r2SCAN+D3(BJ)-ATM run on trigonal CsIO6Pt [No. 149] finished: lowest optical phonon frequency at Γ (imaginary shown as negative) = 52.54 1/cm, mean clamped-ion dielectric constant = 3.697, long-wavelength refractive index n∞ averaged over polarisation directions = 1.923, optical birefringence (extraordinary minus ordinary) = -0.455
RPA@r2SCAN run on cubic zirconia finished: energy relative to the P42/nmc phase = 18.88 meV/atom
DFT (r2SCAN) run on cubic BaO4Sr3 [No. 221] finished: mean clamped-ion dielectric constant = 3.621, long-wavelength refractive index n∞ averaged over polarisation directions = 1.903, optical birefringence (extraordinary minus ordinary) = 0.000
hybrid DFT (HSE06) run on HgIn2SeTe3 [P1] (remark: without LO-TO splitting) finished: highest-frequency Γ mode without LO–TO splitting = 197 1/cm
DFT (PBEsol) run on Ti2BTe [R-3m] finished: electrical resistivity at 300 K = 35.8 μΩ·cm
LAK run on cubic Laves phase Cr2Ta, -2% uniaxial deformation along [111] finished: cell volume per atom = 14.0 Å3/atom; vs experimental value: unstrained Cr2Ta (P63/mmc): volume 14.11 Å³/atom (diffraction)
DFT (r2SCAN) run on Hf3TiSn2 [Fmm2], on the lattice of Hf3TiGe2 (remark: without LO-TO splitting) finished: highest-frequency Γ mode without LO–TO splitting = 346 1/cm
OFR2 run on Li3UO4 [I4/mmm], +3% uniaxial strain along [100] finished: magnetic moment per atom = 0.12 Bohr magnetons per atom
hybrid DFT (HSE06) run on chalcopyrite ZnSnP2 [I-42d] finished: computed electronic band gap = 1.71 eV; vs experimental value: band gap 1.66 eV
GFN1-xTB (tight binding) run on trigonal CGeSi10 [No. 156], (0001) plane strained biaxially by -3% finished: cell volume per atom = 19.5 Å3/atom
hybrid DFT (HSE06) run on rhombohedral Cd3SeTe3Zn [No. 160] finished: computed electronic band gap = 1.50 eV
DFT (r2SCAN) run on wolframite-type scandium niobate finished: computed Eg^dir = 4.045 eV; vs experimental value: band gap 4.8 eV (monoclinic wolframite-type, powder, UV-vis diffuse reflectance)
DFT (r2SCAN) run on CuMg3Zn2 [Amm2], on the lattice of AgMg3Zn2 finished: lowest optical phonon frequency at Γ (imaginary shown as negative) = 71.85 1/cm
DFT (LDA) run on monoclinic NOP [No. 9], (001) plane strained biaxially by +1% finished: computed electronic band gap = 4.98 eV
DFT (r2SCAN) run on tetragonal AgLa5S8 [No. 82] finished: lowest optical phonon frequency at Γ (imaginary shown as negative) = 17.40 1/cm, mean clamped-ion dielectric constant = 7.367, long-wavelength refractive index n∞ averaged over polarisation directions = 2.714, optical birefringence (extraordinary minus ordinary) = -0.019
DFT (PBEsol) run on orthorhombic MoNb2TaW2 [No. 65] finished: Debye temperature from elastic constants = 331.2 K
PET-OMAD-S (machine-learned potential) run on trigonal BaInP [No. 156] finished: K0 = 35 GPa
PET-MAD-S 1.6 (machine-learned potential) run on tetragonal CuLa4Mg [No. 123] (remark: doubtful: it relaxed to a cell whose proportions differ from the given one's by over 8%) finished: cell volume per atom = 30.6 Å3/atom
AM05 run on trigonal Ag3AuSn2 [No. 164] finished: near-Fermi-level density of states (DOS, window half-width ≈ 0.2 eV) = 0.337 states/eV per atom
optB88-vdW run on orthorhombic CsRbSe2 [No. 26] finished: harmonic mean of the directional hole effective masses = 0.876 mₑ
PET-MAD-S 1.6 (machine-learned potential) run on niobium, -1.5% uniaxial deformation along [001] finished: cell volume per atom = 18.2 Å3/atom; vs experimental value: unstrained Nb (Im-3m): volume 18.56 Å³/atom (diffraction)
PBEsol+D3(BJ) run on orthorhombic CsHIRb3Te [No. 44] finished: electron band mass = 0.40 mₑ
DFT (LDA) run on tetragonal AlAsInP [No. 115] (remark: doubtful: it includes the strain energy of another functional's geometry) finished: E_f = -0.35 eV per atom
DFT (LDA) run on trigonal HfS4Se4Sn3 [No. 156] (remark: doubtful: it includes the strain energy of another functional's geometry) finished: E_f = -0.68 eV per atom
DFT (PBEsol) run on monoclinic CaSnTe2 [No. 12] finished: cell volume per atom = 31.3 Å3/atom
Stillinger-Weber (force field) run on orthorhombic Hg4SSe2Te [No. 38] finished: cell volume per atom = 28.6 Å3/atom
rVV10 run on monoclinic calcium metatantalate [No. 12] finished: computed Eg^dir = 4.286 eV
SCAN run on cubic AgPt2Sn [No. 225] finished: near-Fermi-level density of states (DOS, window half-width ≈ 0.2 eV) = 0.367 states/eV per atom, mean Fermi speed = 10.26 10⁵ m/s
PET-MAD-S 1.6 (machine-learned potential) run on Ta10MoW [C2/m], -1.5% biaxial strain in the (001) plane finished: elastic strain energy = 5.238 meV/atom, mean in-plane stress (negative in compression) = -3.181 GPa
MS1 run on C40 chromium disilicide, -2.4% uniaxial deformation along [0001] finished: cell volume per atom = 11.5 Å3/atom; vs experimental value: unstrained CrSi2 (P6422): volume 12.02 Å³/atom (diffraction)
DFT (PBEsol) run on orthorhombic F2LuS2Sc [No. 74] finished: harmonic mean of the directional hole effective masses = 0.474 mₑ, GH = 61.07 GPa, E_VRH = 157.3 GPa, maximum zone-centre phonon frequency ω_max of the modelled cell = 412.7 1/cm, enthalpy of mixing ΔH_mix from the P4/nmm end members ScSF and LuSF = 12.80 meV/atom, polycrystalline Poisson's ratio ν (Hill average) = 0.288
DFT (r2SCAN) run on tetragonal As2NbSi2Ti [No. 99] finished: basal-plane ρe-ph at 300 K = 20.11 μΩ·cm, phonon-limited resistivity along the c axis at 300 K = 77.21 μΩ·cm, electron-phonon mass enhancement parameter λ = 0.371, electronic MFP λe (T = 300 K) = 8.226 nm